Computed values

Q: What does GGA-PBEsol give for PtCoO2 (space group R-3m, #166) (+2% axial strain in the [0001] direction)?
A: The average transverse strain is -0.573 %.

Task: estimate the SevenNet-l3i5 (machine-learned potential) result for ordered Al2Mg0.5Zn0.5O4 (space group F-43m, #216) (-2% isotropic strain within the (111) plane).
Answer: energy difference ΔE with respect to the unstrained lattice 10.35 meV atom⁻¹ and ⟨σ_∥⟩ (tension positive) -8.759 GPa

Q: What does GGA-PBE give for L12 LaPd3 (space group Pm-3m) (-1% biaxial strain in the (001) plane) (remark: doubtful)?
A: The N(E) within ~0.2 eV of E_F is 0.251 states/eV per atom.

Q: What does GGA-PBE give for ζ′-Au5Sn (-4.5% [1-100] uniaxial strain, lateral dimensions fixed)?
A: The ⟨d_NN⟩ is 2.846 Å, the minimum first-shell distance around Sn is 2.852 Å and the first-shell Sn bond distance (max.) is 2.979 Å.

Task: estimate the GGA-PBE result for MoPtSi (space group F-43m, #216).
Answer: N(E) within ~0.2 eV of E_F 1.323 states/eV per atom and average v_F 2.372 10⁵ m/s

As measured, BaCO3 (witherite, Pnma) has a formation enthalpy of -1216.3 kJ/mol (298 K).
Q: What does PBE+D3 give for BaCO3 (space group C2/m) (remark: doubtful: it includes the strain energy of another functional's geometry)?
A: The ΔE_f is -2.3 eV/atom.

In experiments on unstrained BiI (C2/m), the band gap is 0.09 eV (ARPES).
Task: estimate the HSE06@PBE result for β-BiI (+3.6% isotropic strain within the (100) plane).
Answer: theoretical energy gap 0.7 eV

Task: estimate the GGA-PBE result for SrGa2In2 (space group Imm2).
Answer: N(E) within ~0.2 eV of E_F 0.308 states/eV per atom

Task: estimate the HSE06@PBE result for LaBiAl2O6 (space group P-3m1).
Answer: theoretical energy gap 3.3 eV

Task: estimate the PBE+U result for zircon-type LuVO4 (space group I41/amd).
Answer: highest spin moment of any atom 0.000 μ_B

Q: What does GGA-PBE give for ordered GaP0.25As0.5Sb0.25 (space group Amm2, #38)?
A: The D_calc is 4.921 g/cm3, the ⟨d_NN⟩ is 2.464 Å, the lattice constant a is 4.107 Å, the lattice constant b is 8.226 Å, the unit-cell edge length c is 11.62 Å and the average distance from the Ga site to its 4 nearest neighbors is 2.518 Å.

Q: What does PET-OMAD-S (machine-learned potential) give for CaPd2As2 (space group I4/mmm, #139)?
A: The mean atomic volume is 19 Å3/atom.

Q: What does GGA-PBE give for Rb2AgCrF6 (space group Fm-3m, #225)?
A: The lattice constant a is 8.762 Å, the D_calc is 4.391 g/cm3 and the ⟨d_NN⟩ is 2.225 Å.

Task: estimate the CHGNet 0.3.0 (machine-learned potential) result for NiAg9Al2 (space group P-3m1, #164) (at p = 2.5 GPa).
Answer: mean atomic volume 17 Å3/atom

Q: What does GGA-PBEsol give for NbZrSi2O8 (space group I-4m2) (+3% biaxial strain in the (110) plane, other dimensions held) (remark: doubtful)?
A: The energy difference ΔE with respect to the unstrained lattice is 29.19 meV atom⁻¹.

Q: What does r²SCAN give for C49 ZrSi2 (+1% (001) biaxial strain, out-of-plane dimension fixed)?
A: The N(E) within ~0.2 eV of E_F is 0.213 states/eV per atom.

Q: What does GGA-PBEsol give for InAlSe3 (space group Cm, #8)?
A: The mean atomic volume is 24 Å3/atom.

Task: estimate the SevenNet-l3i5 (machine-learned potential) result for Co2GaSn (space group P4/mmm) (at 9 GPa) (remark: doubtful: it relaxed to a cell whose proportions differ from the given one's by over 8%).
Answer: mean atomic volume 13 Å3/atom

Q: What does GGA-PBEsol give for FeCoNi (space group P3m1, #156)?
A: The N(E) within ~0.2 eV of E_F is 1.259 states/eV per atom, the average v_F is 2.417 10⁵ m/s, the spin polarization around the Fermi energy is -61.73 %, the highest spin moment of any atom is 2.350 μ_B, the Drude ħω_p (rms average over x, y and z) is 5.668 eV and the in-plane Drude plasma frequency is 5.898 eV.

Q: What does MEAM (force field) give for Ni2Cu (space group I4/mmm) (-1% biaxial strain in the (001) plane)?
A: The mean atomic volume is 11 Å3/atom.

Task: estimate the GGA-PBE result for PbZn5S6 (space group P3m1, #156).
Answer: effective mass of electrons 0.80 m₀

Task: estimate the GGA-PBEsol result for Nb3MoCrN5 (space group P3m1).
Answer: N(E) within ~0.2 eV of E_F 0.445 states/eV per atom

Measurements on unstrained MgAl2C2 (P-3m1) find a volume of 11.49 Å³/atom (298 K, diffraction).
Task: estimate the MACE-MPA-0+D3(BJ) (machine-learned potential) result for T2-MgAl2C2 (space group P-3m1, #164) (+2.4% isotropic strain within the (0001) plane).
Answer: mean atomic volume 12 Å3/atom

Q: What does GGA-PBE give for IrPtSi2 (space group P21/m)?
A: The minimum first-shell distance around Si is 2.409 Å and the first-shell Si bond distance (max.) is 2.734 Å.